With r2SCAN+rVV10, we obtain for Ge3Sb4 in Pm a formation energy of 0.04 eV/atom.
Calculations on Ca11La3Sm2O14 in P4/mmm with r2SCAN0 yield a formation energy of -2.95 eV/atom.
With r2SCAN, we obtain for V₅Fe₄B₂ in No. 65 a formation energy of -0.32 eV/atom.
With r2SCAN, we obtain for Ti₂B₂C in No. 194 a formation energy of -1.05 eV/atom.
Calculations on Co5Al2Te3 in P63/mmc with r2SCAN+rVV10 yield a formation energy of -0.12 eV/atom.
Calculations on Cs2CdGe4 in Pmmn (no spin) with r2SCAN yield a formation energy of -0.20 eV/atom.
With r2SCAN, we obtain for PdPt₂Au in No. 65 a formation energy of -0.04 eV/atom.
Calculations on CoFe₂In₃AlO₁₀ in No. 10 with r2SCAN+U yield a formation energy of -1.99 eV/atom.
With r2SCAN, we obtain for Y₉C in No. 20 a formation energy of -0.10 eV/atom.
With r2SCAN, we obtain for Mg₃TiO₅ in No. 67 a formation energy of -3.10 eV/atom.
Calculations on NbSeF₂ in No. 71 with r2SCAN+rVV10 yield a formation energy of -2.36 eV/atom.
Calculations on Mn₅As₄ in No. 36 with r2SCAN yield a formation energy of -0.42 eV/atom.
Calculations on MgAl₂SiO₆ in No. 148 with r2SCAN yield a formation energy of -3.05 eV/atom.
Calculations on ZnNi2ZrO5 in Cmcm with r2SCAN+U yield a formation energy of -2.10 eV/atom.
Calculations on Zr₂GeN₄ in No. 122 with r2SCAN yield a formation energy of -1.15 eV/atom.
In the lab, CaUO4 (R-3m) shows a formation enthalpy of -2002 kJ/mol. Calculations on CaUO₄ in No. 29 with r2SCAN yield a formation energy of -3.42 eV/atom.